DFT results

Q: What does optB86b-vdW give for GeSb2Te4 [R3m]?
A: The atomic volume is 31.6 Å³/atom.

Q: What does AM05 give for NaAsS2 [C2/c]?
A: The direction-averaged hole mass m_h (harmonic mean) is 1.153 m₀.

As measured, Cr (Im-3m) has a volume of 11.99 Å³/atom (diffraction).
Q: What does PET-OMAD-S (machine-learned potential) give for cubic Cr [No. 229]?
A: The atomic volume is 11.1 Å³/atom.

Task: estimate the hybrid DFT (HSE06) result for In2Al2N3As [Cm].
Answer: DOS near E_F (about ±0.4 eV) 0.098 states/eV per atom